Simulation summary

r2SCAN+U shifted to the HSE06 gap gives CuMg30TiO32 [P4/mmm] an ordinary index no at 589 nm (E ⊥ c) of 1.70 and a real part of the refractive index for E ∥ c at 589 nm of 1.74.
r2SCAN+rVV10 shifted to the HSE06 gap predicts that RaPoO₃ [P2₁/m] has an index of refraction at 589 nm almost perpendicular to the ab-plane of 2.03, a b-axis refractive index at 589 nm of 2.13 and a n(589 nm) at 8° from the a axis of 2.37.
r2SCAN shifted to the HSE06 gap gives BiSc(PO₄)₂ [P-3m1] an ordinary index no at 589 nm (E ⊥ c) of 1.89 and a real part of the refractive index for E ∥ c at 589 nm of 1.93.
r2SCAN shifted to the HSE06 gap predicts that NaBa₃Y₃Si₆O₂₀ [Ama2] has a n (E ∥ a, λ = 589 nm) of 1.68, a b-axis refractive index at 589 nm of 1.69 and a real part of the refractive index for E ∥ c at 589 nm of 1.69.
r2SCAN+rVV10 shifted to the HSE06 gap gives GaAsS₄ [P2₁/c] a refractive index (589 nm, 63° from c) of 2.37, a b-axis refractive index at 589 nm of 2.45 and a n(589 nm) at 19° from the a axis of 2.54.
r2SCAN+U shifted to the HSE06 gap gives Ag₃CoF₆ [P2₁/c] a refractive index (589 nm, 24° from c) of 1.94, a n(589 nm) at 56° from the a axis of 2.01 and a b-axis refractive index at 589 nm of 2.07.
r2SCAN shifted to the HSE06 gap predicts that FrRuF₆ [R-3m] has an ordinary index no at 589 nm (E ⊥ c) of 1.64 and a real part of the refractive index for E ∥ c at 589 nm of 1.65.
r2SCAN+rVV10 shifted to the HSE06 gap predicts that Cs2Np2VSe6 [C2/m] has a refractive index at 589 nm normal to the ab plane of 2.26, a n (E ∥ a, λ = 589 nm) of 2.90 and a b-axis refractive index at 589 nm of 3.19.
r2SCAN+rVV10 shifted to the HSE06 gap predicts that Cs₂RbUS₄ [P2/m] has a n(589 nm) at 51° from the a axis of 2.08, a b-axis refractive index at 589 nm of 2.27 and a refractive index (589 nm, 32° from c) of 2.35.
r2SCAN shifted to the HSE06 gap gives LaBi₂O₄F [P4/mmm] an ordinary index no at 589 nm (E ⊥ c) of 2.27 and a real part of the refractive index for E ∥ c at 589 nm of 2.30.
r2SCAN shifted to the HSE06 gap predicts that SrAl₂C₂ [P-3m1] has an ordinary index no at 589 nm (E ⊥ c) of 3.39 and a real part of the refractive index for E ∥ c at 589 nm of 3.77.
r2SCAN shifted to the HSE06 gap gives Li₃Tl₃PtO₈ [R-3m] an ordinary index no at 589 nm (E ⊥ c) of 2.65 and a real part of the refractive index for E ∥ c at 589 nm of 2.28.
r2SCAN+U shifted to the HSE06 gap predicts that Ni₃TiSb₂(PO₄)₆ [R3] has an ordinary index no at 589 nm (E ⊥ c) of 1.88 and a real part of the refractive index for E ∥ c at 589 nm of 1.98.
r2SCAN shifted to the HSE06 gap predicts that RbPaNb₂O₈ [P-3m1] has an ordinary index no at 589 nm (E ⊥ c) of 1.78 and a real part of the refractive index for E ∥ c at 589 nm of 1.86.
r2SCAN+rVV10 shifted to the HSE06 gap predicts that C₁₁H₁₀Br₂O₂ [P-1] has a principal refractive index at 589 nm (35° from b) of 1.63, a refractive index (589 nm, 22° from c) of 1.87 and a n(589 nm) at 37° from the a axis of 1.92.
r2SCAN+rVV10 shifted to the HSE06 gap predicts that Cs₂PtBrCl₅ [I4mm] has an ordinary index no at 589 nm (E ⊥ c) of 1.97 and a real part of the refractive index for E ∥ c at 589 nm of 2.05.
r2SCAN+rVV10 shifted to the HSE06 gap gives Cs₂SnIBr₅ [I4mm] an ordinary index no at 589 nm (E ⊥ c) of 2.01 and a real part of the refractive index for E ∥ c at 589 nm of 2.18.
r2SCAN shifted to the HSE06 gap predicts that Rb2Li2CeO4 [C2/m] has an index of refraction at 589 nm almost perpendicular to the ab-plane of 1.79, a b-axis refractive index at 589 nm of 1.89 and a n(589 nm) at 10° from the a axis of 1.90.
r2SCAN shifted to the HSE06 gap gives Na₂Ba₆Nb₂O₉(PO₄)₂ [P-3m1] an ordinary index no at 589 nm (E ⊥ c) of 1.92 and a real part of the refractive index for E ∥ c at 589 nm of 1.93.
r2SCAN shifted to the HSE06 gap gives CuGa₂AsSe₂ [I-4m2] an ordinary index no at 589 nm (E ⊥ c) of 3.33 and a real part of the refractive index for E ∥ c at 589 nm of 3.51.
r2SCAN shifted to the HSE06 gap predicts that GdScO₃ [R-3] has an ordinary index no at 589 nm (E ⊥ c) of 2.05 and a real part of the refractive index for E ∥ c at 589 nm of 1.99. Measurements on GdScO3 (Pnma) find a refractive index of 2.17 (film, ellipsometry at 400 nm).
r2SCAN shifted to the HSE06 gap predicts that CaPr2B10O19 [C2] has a b-axis refractive index at 589 nm of 1.68, a n(589 nm) at 39° from the a axis of 1.69 and a refractive index (589 nm, 41° from c) of 1.74.
r2SCAN+rVV10 shifted to the HSE06 gap predicts that RbAgTiCl₆ [P312] has an ordinary index no at 589 nm (E ⊥ c) of 2.10 and a real part of the refractive index for E ∥ c at 589 nm of 1.88.
r2SCAN shifted to the HSE06 gap gives Ti(IO₃)₄ [P-1] a principal refractive index at 589 nm (27° from b) of 2.06, a refractive index (589 nm, 30° from c) of 2.18 and a n(589 nm) at 21° from the a axis of 2.30.